First-principles data

| Formula | Symmetry | Case | Method | Remark | Maximum zone-center phonon frequency (no LO-TO splitting) [1/cm] | experiment |
|---|---|---|---|---|---|---|
| C3GeMoTi | #156 | under biaxial strain of +1.6% in the (0001) plane, other dimensions fixed | PET-MAD-S 1.6 (machine-learned potential) | without LO-TO splitting | 689 | - |
| K-Na-Bi compound K2NaBi | #194 | - | DFT-HSE06 | without LO-TO splitting | 146 | - |
| Al2NP | #156 | - | DFT-PBEsol | without LO-TO splitting | 644 | - |
| BeAg2SnO4 (beryllium silver tin oxide) | #82 | - | MACE-MPA-0 (machine-learned potential) | without LO-TO splitting | 663 | - |
| Ir-Au compound Ir5Au | #123 | - | DFT-HSE06 | without LO-TO splitting | 211 | - |
| ordered Sn0.5Ge0.5Te2 | #112 | - | PET-OMat-S (machine-learned potential) | without LO-TO splitting | 238 | - |
| Al5C3N | #186 | biaxial ε∥ = -2%, (0001) plane | DFT-PBEsol | without LO-TO splitting | 866 | unstrained Al5C3N (P63mc): highest zone-centre phonon = 855 cm⁻¹ (powder, Raman backscattering) |
| BrCl2P | #1 | - | DFT (LDA) | without LO-TO splitting | 453 | - |
| rock-salt indium nitride | - | +1% [111] uniaxial strain, lateral dimensions fixed | GFN1-xTB (tight binding) | without LO-TO splitting | 252 | InN (F-43m): highest zone-centre phonon = 457 cm⁻¹ (film, Raman scattering) |
| rock-salt yttrium nitride | - | biaxial ε∥ = +1.5%, (001) plane | vdW-DF | without LO-TO splitting | 223 | - |
| Ge2Pb4S3Se3 | #12 | - | MACE-MPA-0 (machine-learned potential) | without LO-TO splitting | 207 | - |
| In2Ga2AlN5 (indium gallium aluminum nitride) | #160 | - | PET-OMat-S (machine-learned potential) | without LO-TO splitting | 730 | - |
| La3InS6 (lanthanum indium sulfide) | #146 | - | DFT-PBEsol | without LO-TO splitting | 302 | - |
| HgS4Te2Zn5 | #146 | +3% shear deformation between [11-20] and [0001] | DFT-r2SCAN | without LO-TO splitting | 313 | - |
| rutile VO2 | P42/mnm | - | BEEF-vdW | without LO-TO splitting | 654 | VO2 (low-temperature phase, P21/c): highest zone-centre phonon = 710 cm⁻¹ (infrared-active, E perpendicular to a_m, infrared spectroscopy) |
| ordered Ba0.8Ca0.2Te | #139 | biaxial ε∥ = +0.8%, (110) plane | PBE0 | without LO-TO splitting | 160 | - |